| formula | space group | case | experimental value | functional | remark | result |
|---|---|---|---|---|---|---|
| NbMoV<sub>2</sub>O<sub>8</sub> | No. 47 | - | - | vdW-DF-cx | - | net magnetic moment 0.31 μB per atom |
| Mg<sub>2</sub>Cd<sub>2</sub>Zn<sub>3</sub>O<sub>7</sub> | No. 160 | - | - | BLYP+D3 | doubtful: the gap is so narrow that the bands may be inverted | hole mass (harmonic mean over directions) 0.622 m_e |
| cubic SrHfO<sub>3</sub> | No. 221 | - | - | rSCAN | doubtful | hole mass (harmonic mean over directions) 1.242 m_e |
| NiSBr | - | 2D sheet, +3% uniaxial strain along a shortest lattice vector | - | revPBE | - | work function 5.38 eV |
| AuInO<sub>2</sub> | No. 166 | - | - | MACE-MPA-0 (machine-learned potential) | - | lowest optical phonon at the zone centre (negative if imaginary) 84.86 cm⁻¹ |
| InB2Sb3 | Imm2 | - | - | DFT-r2SCAN | - | calculated band gap 0.00 eV |
| Mg<sub>4</sub>CBr<sub>4</sub> | No. 139 | - | - | DFT-r2SCAN | - | mean electron effective mass 0.17 electron masses |
| GeSiCSn | No. 156 | -0.8% uniaxial strain along [11-20] | - | DFT-PBE | - | mean transverse strain 0.155 % |
| ordered In<sub>0.5</sub>Ga<sub>0.5</sub>N | No. 31 | -2% biaxial strain in the (001) plane | - | DFT-PBE | - | mean electron effective mass 0.06 electron masses |
| γ-CuBr | No. 216 | -1% biaxial strain in the (111) plane | unstrained CuBr (F-43m): volume 23.03 Å³/atom (diffraction) | DFT-PBEsol | - | volume 21.8 Å³ per atom |
| Bi<sub>2</sub>MnFeO<sub>6</sub> | No. 146 | -1.5% biaxial strain in the (0001) plane | - | DFT-PBEsol | - | density of states within about 0.2 eV of the Fermi level 0.386 states/eV per atom; spin polarisation near the Fermi level -97.91 %; largest spin moment on one atom 3.462 μB; energy relative to the unstrained cell 4.561 meV/atom; mean in-plane stress, positive in tension -4.066 GPa |
| Zr<sub>2</sub>TiSe<sub>6</sub> | No. 164 | - | - | DFT-r2SCAN | doubtful: it includes the strain energy of another functional's geometry | formation energy -1.11 eV per atom |
| ZrWSe<sub>8</sub> | No. 89 | - | - | DFT-PBE | - | volume 23.6 Å³ per atom |
| NbMoSe<sub>4</sub> | No. 187 | -3.6% biaxial strain in the (0001) plane, other dimensions held | - | DFT (LDA) | - | density of states within about 0.2 eV of the Fermi level 0.539 states/eV per atom |
| PdCo2F6 | Cmce | - | - | PBE+U | - | formation energy -1.98 eV per atom |
| InGaMgO4 | R3m | - | - | DFT-r2SCAN | - | calculated band gap 2.72 eV |